First-principles data

Calculations on the point defect Y_Zr in monoclinic zirconia [P21/c] (1 in 8) with SevenNet-0 (machine-learned potential) yield a substitution energy of 1.84 eV.
Calculations on Al2 Ga1 In3 N6 [P31m] with PET-OMat-S (machine-learned potential) yield a longitudinal speed of sound in a polycrystal of 6.610 km/s, a transverse speed of sound in a polycrystal of 3.711 km/s and an elastic Debye temperature of 516.8 K.
In the lab, HfO2 (P21/c) shows a band gap of 5.9 eV. Calculations on monoclinic hafnium oxide [P21/c] with WC yield a calculated widest gap near the Fermi level of 4.002 eV and a calculated gap between filled and empty levels of 4.002 eV.
Calculations on Cl1 H1 K1 Na1 [I-4m2] with MACE-MPA-0 (machine-learned potential) yield a highest zone-centre vibration of the computed cell of 883.3 cm⁻¹.